Calculated properties

Q: What does GGA-PBE give for TaNb2Mn3B3 in Pmma?
A: The volume is 11.2 Å³ per atom.

Task: estimate the GGA-PBE result for RhIrO4 in Cmmm (+2% biaxial strain parallel to (100)).
Answer: volume 11.1 Å³ per atom

Q: What does MACE-MPA-0 (machine-learned potential) give for Ti2SO in Imm2 (+1% strain applied along the [100] axis)?
A: The volume is 13.6 Å³ per atom.

Q: What does PBE+U give for glaserite-type K3YV2O8?
A: The volume is 17.2 Å³ per atom.
In experiments on K3YV2O8 (P-3m1), the volume is 16.37 Å³/atom (293 K, diffraction).

Task: estimate the GGA-PBEsol result for CdMg3S4 in Amm2.
Answer: volume 24.1 Å³ per atom

Q: What does PET-OMat-S (machine-learned potential) give for pyrochlore Y2Hf2O7 (+0.5% strain applied along the [110] axis)?
A: The volume is 13.2 Å³ per atom.

Q: What does PBE+D3 give for Cd3P2 in Pn-3m?
A: The volume is 24.0 Å³ per atom.
Experiment gives it a volume of 22.25 Å³/atom (diffraction).

Q: What does PET-OMAD-S (machine-learned potential) give for Ga2AlP3 in P3m1 (+2% uniaxial strain along [0001])?
A: The volume is 20.5 Å³ per atom.

Q: What does GGA-PBEsol give for ZrO2 in P4_2/nmc (+2% strain applied along the [110] axis)?
A: The volume is 11.2 Å³ per atom.
Experimentally, unstrained ZrO2 (P42/nmc) has a volume of 11.13 Å³/atom (diffraction).

Task: estimate the GGA-PBE result for Ta3Nb2C5 in I4/mmm.
Answer: volume 11.2 Å³ per atom

Task: estimate the GGA-PBEsol result for β-Sn-type InSb (-0.8% biaxial strain parallel to (001)).
Answer: volume 26.3 Å³ per atom
Experiment gives unstrained InSb (F-43m) a volume of 34.12 Å³/atom (diffraction).

Q: What does PET-OMAD-S (machine-learned potential) give for Ba2CaNb3O9 in Cmmm (+1% strain applied along the [100] axis)?
A: The volume is 13.3 Å³ per atom.

Q: What does LDA give for InGa3Te4 in P3m1 (-2% biaxial strain parallel to (0001))?
A: The volume is 29.6 Å³ per atom.

Task: estimate the PBE+D3(BJ) result for rock-salt GaSb.
Answer: volume 23.6 Å³ per atom

Q: What does PET-MAD-S 1.6 (machine-learned potential) give for YSc2In3N6 in C2/m?
A: The volume is 12.5 Å³ per atom.

Task: estimate the GGA-PBEsol result for tetragonal NaNbO3 in P4/mbm.
Answer: volume 11.9 Å³ per atom
In experiments on NaNbO3 (Pbcm), the volume is 11.89 Å³/atom (diffraction).